First-principles data

compound; symmetry; case; functional; remark; result; experimental value
CsRb2KS2; #115; -; SevenNet-l3i5+D3(BJ) (machine-learned potential); -; "elastic tensor component C44 4.16 GPa; maximum zone-centre vibrational frequency of the computational cell 171.1 cm-1; mixing energy relative to Rb3KS2 and Cs3KS2 in the P-4m2 structure 0.403 meV per atom; Poisson's ratio (Voigt–Reuss–Hill average) 0.344; longitudinal sound velocity v_l (polycrystalline) 2.937 km s⁻¹; polycrystalline transverse sound velocity 1.434 km s⁻¹"; -
Cu2HgGeSe2Te2; Fmm2; -1.6% biaxial strain in the (010) plane; PET-OMAD-S (machine-learned potential); -; atomic volume 25 Å^3/atom; -
L12 VRh3; -; -; PET-OMat-S (machine-learned potential); -; atomic volume 14 Å^3/atom; volume = 13.55 Å³/atom (diffraction)
In4N2PBi; P3m1; -; r2SCAN; -; density of states within about 0.2 eV of the Fermi energy 0.233 states/eV per atom; -
Ag2GaInO4; P-3m1; -; WC; -; computed E_g (direct) 1.118 eV; -
WTaPd4; #123; -; HSE06; -; density of states within about 0.2 eV of the Fermi energy 0.620 states/eV per atom; -
YTiCu2; #123; -; LDA; -; "density of states within about 0.2 eV of the Fermi energy 1.403 states/eV per atom; Fermi-surface average of v_F 2.059 10⁵ m/s; largest atomic spin magnetic moment 0.001 Bohr magnetons"; -
CaTa2O6; #12; -; PBEsol; -; "average ε_∞ 4.004; polarization-averaged long-wavelength refractive index 2.001"; -
CaMn2As2; #164; +3% (0001) biaxial strain; PBEsol; not the ground state; magnetic moment 1.0 μ_B/atom; -
W4TiC5; Amm2; -; r²SCAN+SOC; -; atomic volume 10 Å^3/atom; -
LiSr2AgO4; P4/mmm; -; r²SCAN+D4; doubtful; "average ε_∞ 4.396; polarization-averaged long-wavelength refractive index 2.097"; -
Li4CdN2; #166; -; r2SCAN; -; "ρ_calc 3.645 g cm⁻³; average distance from each atom to its closest neighbor 2.047 angstrom; cell parameter a 3.599 angstrom; unit-cell parameter c 20.49 angstrom; mean distance between the cadmium site and the 2 closest atoms 2.069 angstrom"; -